First-principles data

Cr2B (space group Fddd) (+2.4% biaxial strain in the (001) plane) was studied in DFT-HSE06, where its density of states within about 0.4 eV of the Fermi level equals 0.485 states/eV per atom, its energy relative to the unstrained cell equals 22.41 meV/atom and its mean in-plane stress, positive in tension equals 15.88 GPa. Hf2TaS5Te (space group P3m1) was studied in vdW-DF3-opt1, where its density of states within about 0.2 eV of the Fermi level equals 0.367 states/eV per atom. Within DFT-PBEsol, Ti3Te (space group Pm-3n) (+1% uniaxial strain along [001]) is found to have a volume of 16.9 Å³ per atom. Within HSEsol, Sc2Sb2Se3Te3 (space group Pm) (external pressure of 4 GPa) is found to have a calculated smallest direct gap of 0.594 eV. Within HISS, intermetallic MnCo3 (space group P6_3/mmc) is found to have a density of states within about 0.2 eV of the Fermi level of 0.172 states/eV per atom, a spin polarisation near the Fermi level of 41.86 % and a largest spin moment on one atom of 4.153 μB. In experiments on Co0.75Mn0.25 (alloy, Fm-3m), the ordered moment is 0.6 μB (for Co, average moment). Within DFT-r2SCAN, TaNb2WC4 (space group R3m) (R3m order with 20% unlike pairs) is found to have a density of states within about 0.4 eV of the Fermi level of 0.355 states/eV per atom. Within optPBE-vdW, intermetallic TaCo8 (space group I4/mmm) (in the ferromagnetic phase) is found to have a net magnetic moment of 1.06 μB per atom. Within DFT-r2SCAN, PdAuAg2Sn6 (space group P2) (+1.6% uniaxial strain along [100]) (remark: doubtful) is found to have a longest distance from Sn to its first shell of neighbours of 3.517 Å. Within rev-vdW-DF2, PtNbSe2Te2 (space group P-3m1) is found to have a formation energy of -0.39 eV per atom. Within SevenNet-0 (machine-learned potential), barium antimonate (BaSb2O6) (space group C2/c) is found to have a volume of 16.0 Å³ per atom. In the lab, BaSb2O6 (P-31m) shows a volume of 15.59 Å³/atom (294 K, diffraction). BaSCl (space group C2/m) was studied in DFT (LDA), where its hole mass (harmonic mean over directions) equals 1.381 m_e. C3H12InN (space group R3m) was studied in HSE06+D3, where its calculated smallest direct gap equals 6.188 eV.